When ordered Rh₇Si₀.₅Ge₀.₅ [Fmm2] is calculated with DFT (r2SCAN), the D_calc is 11.67 g/cc, the mean nearest-neighbor separation is 2.653 angstrom, the a is 8.715 angstrom, the cell parameter along the b axis is 10.81 angstrom, the unit-cell edge length c is 9.311 angstrom and the mean interatomic distance between germanium and its 12 nearest neighbouring atoms is 2.705 angstrom.
We ran DFT (r2SCAN) on ordered Mg₀.₇₅Cd₀.₂₅HfBi [Amm2] and found that its D_calc is 9.892 g/cc, its mean nearest-neighbor separation is 3.035 angstrom, its unit-cell edge length c is 14.95 angstrom, its mean interatomic distance between magnesium and its 9 nearest neighbouring atoms is 3.127 angstrom and its mean interatomic distance between cadmium and its 9 nearest neighbouring atoms is 3.103 angstrom.
We ran DFT (r2SCAN) on AuCu₆In₂ [C2/m] and found that its D_calc is 10.43 g/cc, its mean nearest-neighbor separation is 2.596 angstrom, its a is 8.579 angstrom, its cell parameter along the b axis is 3.852 angstrom, its unit-cell edge length c is 8.179 angstrom and its angle between the a and c axes of the conventional cell is 107.9 °.
We ran DFT (r2SCAN) on CuNiV₂O₇ [Cc] and found that its D_calc is 3.859 g/cc, its mean nearest-neighbor separation is 1.736 angstrom, its a is 7.622 angstrom, its cell parameter along the b axis is 7.997 angstrom, its unit-cell edge length c is 10.12 angstrom and its angle between the a and c axes of the conventional cell is 110.4 °.
We ran DFT (r2SCAN) on Ca₄Ag₄Bi₃Sb [Pm] and found that its D_calc is 7.083 g/cc, its mean nearest-neighbor separation is 3.020 angstrom, its a is 7.832 angstrom, its cell parameter along the b axis is 4.640 angstrom, its unit-cell edge length c is 8.648 angstrom and its angle between the a and c axes of the conventional cell is 90.21 °.
When cotunnite-type zirconium dioxide is calculated with DFT (r2SCAN), the D_calc is 6.736 g/cc, the mean nearest-neighbor separation is 2.152 angstrom, the a is 5.581 angstrom, the cell parameter along the b axis is 3.349 angstrom, the unit-cell edge length c is 6.500 angstrom and the mean interatomic distance between zirconium and its 9 nearest neighbouring atoms is 2.280 angstrom. Experimentally, ZrO2 (phase not stated) has a density of 5.73 g/cm³ (free from Hf).
When ordered Si₀.₅Ge₀.₅C₂N₄ [P4̄3m] is calculated with hybrid DFT (HSE06), the D_calc is 1.415 g/cc, the mean nearest-neighbor separation is 1.273 angstrom, the a is 6.740 angstrom and the mean interatomic distance between silicon and its 4 nearest neighbouring atoms is 1.674 angstrom.
We ran DFT (r2SCAN) on NbPd₆Au₂ [Immm] and found that its D_calc is 13.25 g/cc, its mean nearest-neighbor separation is 2.749 angstrom, its a is 3.917 angstrom, its cell parameter along the b axis is 8.430 angstrom, its unit-cell edge length c is 8.542 angstrom and its mean interatomic distance between palladium and its 12 nearest neighbouring atoms is 2.810 angstrom.
We ran hybrid DFT (HSE06) on Cs3RbGe2Cl6Br2 [Amm2] and found that its D_calc is 3.347 g/cc, its mean nearest-neighbor separation is 2.928 angstrom, its a is 7.507 angstrom, its cell parameter along the b axis is 7.507 angstrom, its unit-cell edge length c is 17.64 angstrom and its mean interatomic distance between cesium and its 9 nearest neighbouring atoms is 3.711 angstrom.
When CuInTeS [P1] is calculated with DFT (PBEsol), the D_calc is 5.657 g/cc, the mean nearest-neighbor separation is 2.403 angstrom, the a is 7.124 angstrom, the cell parameter along the b axis is 7.132 angstrom, the unit-cell edge length c is 8.267 angstrom and the mean interatomic distance between tellurium and its 4 nearest neighbouring atoms is 2.692 angstrom.
We ran DFT (PBEsol) on K2NiF4-type barium orthostannate and found that its D_calc is 6.691 g/cc, its mean nearest-neighbor separation is 2.221 angstrom, its a is 4.153 angstrom, its unit-cell edge length c is 13.16 angstrom and its mean interatomic distance between barium and its 8 nearest neighbouring atoms is 2.841 angstrom. In the lab, it shows a = 4.141, c = 13.283 Å (powder). In the lab, Ba2SnO4 (I4/mmm) shows a density of 6.4 g/cm³ (nanostructure, experimental, nanocrystalline powder, hydrostatic in toluene).
When Mo₈AlCdGe₂C₄ [Imm2] is calculated with DFT (r2SCAN), the D_calc is 8.415 g/cc, the mean nearest-neighbor separation is 2.275 angstrom, the a is 3.087 angstrom, the cell parameter along the b axis is 26.26 angstrom, the unit-cell edge length c is 5.356 angstrom and the mean interatomic distance between aluminum and its 12 nearest neighbouring atoms is 2.989 angstrom.
When TiTa₅Ge₃ [R3] is calculated with DFT (PBEsol), the D_calc is 12.33 g/cc, the mean nearest-neighbor separation is 2.616 angstrom, the a is 5.635 angstrom and the mean interatomic distance between tantalum and its 6 nearest neighbouring atoms is 2.709 angstrom.
When ordered AlAs₀.₁₂₅P₀.₃₇₅Sb₀.₅ [C2] is calculated with hybrid DFT (HSE06), the D_calc is 3.643 g/cc, the mean nearest-neighbor separation is 2.460 angstrom, the a is 8.268 angstrom, the cell parameter along the b axis is 11.61 angstrom, the unit-cell edge length c is 8.269 angstrom and the angle between the a and c axes of the conventional cell is 90.00 °.
We ran DFT (r2SCAN) on Nb2Ta2VAl [C2/m] and found that its D_calc is 10.10 g/cc, its mean nearest-neighbor separation is 2.699 angstrom, its a is 8.671 angstrom, its cell parameter along the b axis is 5.303 angstrom, its unit-cell edge length c is 5.265 angstrom and its angle between the a and c axes of the conventional cell is 121.8 °.
We ran HSE06+D3 on Ti₃Br₂Cl₄ [P1] and found that its D_calc is 4.029 g/cc, its mean nearest-neighbor separation is 2.468 angstrom, its a is 5.675 angstrom, its cell parameter along the b axis is 5.678 angstrom, its unit-cell edge length c is 6.806 angstrom and its mean interatomic distance between chlorine and its 3 nearest neighbouring atoms is 2.439 angstrom.
When MnZn₆Ga₆ [C2/m] is calculated with DFT (r2SCAN), the D_calc is 6.992 g/cc, the mean nearest-neighbor separation is 2.657 angstrom, the a is 10.42 angstrom, the cell parameter along the b axis is 7.419 angstrom, the unit-cell edge length c is 7.123 angstrom and the angle between the a and c axes of the conventional cell is 131.7 °.
When Ag2SiO3 [Pmmn] is calculated with DFT (r2SCAN), the D_calc is 6.300 g/cc, the mean nearest-neighbor separation is 1.833 angstrom, the a is 2.905 angstrom, the cell parameter along the b axis is 10.85 angstrom, the unit-cell edge length c is 4.882 angstrom and the mean interatomic distance between silicon and its 3 nearest neighbouring atoms is 1.641 angstrom. As measured, Ag2SiO3 (orthorhombic, P212121) has a density of 6070 kg/m³.
We ran DFT (r2SCAN) on ordered Sc₄Pt₂CuZn₀.₅Cd₀.₅ [P2/m] and found that its D_calc is 8.344 g/cc, its mean nearest-neighbor separation is 2.806 angstrom, its a is 8.072 angstrom, its cell parameter along the b axis is 4.670 angstrom, its unit-cell edge length c is 8.083 angstrom and its angle between the a and c axes of the conventional cell is 109.3 °.
We ran hybrid DFT (HSE06) on ordered CdAl₀.₇₅Ga₀.₂₅AsS [R3m] and found that its D_calc is 4.452 g/cc, its mean nearest-neighbor separation is 2.406 angstrom, its a is 8.126 angstrom, its unit-cell edge length c is 20.12 angstrom, its mean interatomic distance between gallium and its 4 nearest neighbouring atoms is 2.436 angstrom and its mean interatomic distance between aluminum and its 4 nearest neighbouring atoms is 2.422 angstrom.
We ran DFT (PBEsol) on Ta₂Nb₃Te₄ [Cm] and found that its D_calc is 10.03 g/cc, its mean nearest-neighbor separation is 2.777 angstrom, its a is 14.48 angstrom, its cell parameter along the b axis is 3.635 angstrom, its unit-cell edge length c is 10.24 angstrom and its angle between the a and c axes of the conventional cell is 135.0 °.
When ordered In₀.₇₅Al₀.₁₂₅Ga₀.₁₂₅Se₀.₇₅S₀.₂₅ [P1] is calculated with HSE06+D3, the D_calc is 4.898 g/cc, the mean nearest-neighbor separation is 2.515 angstrom, the a is 7.822 angstrom, the cell parameter along the b axis is 7.835 angstrom, the unit-cell edge length c is 8.738 angstrom and the mean interatomic distance between gallium and its 4 nearest neighbouring atoms is 2.528 angstrom.
We ran DFT (PBEsol) on La₃PuBr₁₂ [P6̄] and found that its D_calc is 5.653 g/cc, its mean nearest-neighbor separation is 3.035 angstrom, its a is 7.885 angstrom, its unit-cell edge length c is 8.834 angstrom, its mean interatomic distance between plutonium and its 9 nearest neighbouring atoms is 3.031 angstrom and its mean interatomic distance between lanthanum and its 9 nearest neighbouring atoms is 3.082 angstrom.
When Li4Ga4S4Te3Se [P1] is calculated with hybrid DFT (HSE06), the D_calc is 3.900 g/cc, the mean nearest-neighbor separation is 2.401 angstrom, the a is 6.844 angstrom, the cell parameter along the b axis is 6.907 angstrom, the unit-cell edge length c is 8.363 angstrom and the mean interatomic distance between tellurium and its 4 nearest neighbouring atoms is 2.677 angstrom.
We ran DFT (PBEsol) on RhIr₈ [I4/mmm] and found that its D_calc is 21.60 g/cc, its mean nearest-neighbor separation is 2.699 angstrom, its a is 8.119 angstrom, its unit-cell edge length c is 3.827 angstrom and its mean interatomic distance between iridium and its 12 nearest neighbouring atoms is 2.706 angstrom.
When Pd₃AgO₆ [Cmmm] is calculated with DFT (r2SCAN), the D_calc is 7.571 g/cc, the mean nearest-neighbor separation is 2.018 angstrom, the a is 7.260 angstrom, the cell parameter along the b axis is 10.22 angstrom, the unit-cell edge length c is 3.093 angstrom and the mean interatomic distance between palladium and its 4 nearest neighbouring atoms is 1.997 angstrom.
We ran DFT (r2SCAN) on Ta4Nb3W3 [Amm2] and found that its D_calc is 14.95 g/cc, its mean nearest-neighbor separation is 2.803 angstrom, its a is 4.593 angstrom, its cell parameter along the b axis is 4.589 angstrom, its unit-cell edge length c is 16.38 angstrom and its mean interatomic distance between tungsten and its 8 nearest neighbouring atoms is 2.792 angstrom.
We ran DFT (r2SCAN) on Rh6CuAg7 [Amm2] and found that its D_calc is 11.09 g/cc, its mean nearest-neighbor separation is 2.688 angstrom, its a is 3.889 angstrom, its cell parameter along the b axis is 3.889 angstrom, its unit-cell edge length c is 28.43 angstrom and its mean interatomic distance between copper and its 12 nearest neighbouring atoms is 2.776 angstrom.
We ran r²SCAN+D3(BJ) on In2Bi2SSeTe4 [Cm] and found that its D_calc is 6.805 g/cc, its mean nearest-neighbor separation is 2.817 angstrom, its a is 20.12 angstrom, its cell parameter along the b axis is 4.200 angstrom, its unit-cell edge length c is 7.374 angstrom and its angle between the a and c axes of the conventional cell is 96.20 °.
We ran DFT (r2SCAN) on Mg4Zr2AgAu3Ga4 [Pm] and found that its D_calc is 7.929 g/cc, its mean nearest-neighbor separation is 2.684 angstrom, its a is 7.602 angstrom, its cell parameter along the b axis is 4.380 angstrom, its unit-cell edge length c is 8.311 angstrom and its angle between the a and c axes of the conventional cell is 107.9 °.
We ran DFT (r2SCAN) on MgCdTeS [Cm] and found that its D_calc is 4.260 g/cc, its mean nearest-neighbor separation is 2.566 angstrom, its a is 14.44 angstrom, its cell parameter along the b axis is 4.354 angstrom, its unit-cell edge length c is 7.476 angstrom and its angle between the a and c axes of the conventional cell is 100.6 °.
When Ta₁₂RhAuSb₂ [Pmm2] is calculated with DFT (r2SCAN), the D_calc is 15.79 g/cc, the mean nearest-neighbor separation is 2.663 angstrom, the a is 5.226 angstrom, the cell parameter along the b axis is 5.228 angstrom, the unit-cell edge length c is 10.45 angstrom and the mean interatomic distance between rhodium and its 12 nearest neighbouring atoms is 2.897 angstrom.